NbSbP2O10 (space group P4mm, No. 99), -0.8% isotropic strain within the (001) plane; PBEsol; calculated band gap 1.50 eV
B2PAs (space group P-4m2), +0.75% biaxial strain in the (100) plane; optB86b-vdW; volume 12.9 Å³ per atom
ScNbS4 (space group C2/m); PBEsol; lowest optical phonon at the zone centre (negative if imaginary) -96.51 cm⁻¹
Pb2CdI6 (space group P-31m, No. 162); LDA; lowest optical phonon at the zone centre (negative if imaginary) 20.78 cm⁻¹
Pd10MgZn (space group C2/m, No. 12); MACE-MPA-0 (machine-learned potential); shear modulus (Hill average) 43.38 GPa; Young's modulus (Hill average) 117.6 GPa; Poisson's ratio (Hill average) 0.355; longitudinal speed of sound in a polycrystal 4.327 km/s; transverse speed of sound in a polycrystal 2.049 km/s; elastic Debye temperature 275.6 K
Sn5GeSi3C (space group Cm, No. 8), -4.5% isotropic strain within the (001) plane; r2SCAN; lattice constant a 20.51 Å; lattice constant b 3.938 Å; lattice constant c 6.040 Å; density 5.376 g/cm³; mean distance to the nearest neighbour 2.355 Å; shortest distance from Si to its first shell of neighbours 2.336 Å
Mg2AuSn (space group P4/mmm); r²SCAN+SOC; volume 20.4 Å³ per atom
Rb3Sc2AlSb3H3 (space group R3, No. 146); HISS+SOC; calculated band gap 2.40 eV
FePtNi (space group I4mm, No. 107), +2.4% isotropic strain within the (110) plane; AM05; net moment 1.27 μB per atom
L11 PtCu (space group R-3m), +1.5% biaxial strain in the (11-20) plane; LDA (VWN); density of states within about 0.2 eV of the Fermi level 0.438 states/eV per atom; mean Fermi velocity 7.322 10⁵ m/s
zinc germanium dinitride (space group R-3m, No. 166), -1% isotropic strain within the (10-10) plane; SevenNet-l3i5 (machine-learned potential); volume 9.9 Å³ per atom [observed: unstrained ZnGeN2 (Pna21): volume = 11.40 Å³/atom (diffraction)]
WC-type ZrSe (space group P-6m2, No. 187); AM05 (remark: without LO-TO splitting); top optical phonon 241 cm⁻¹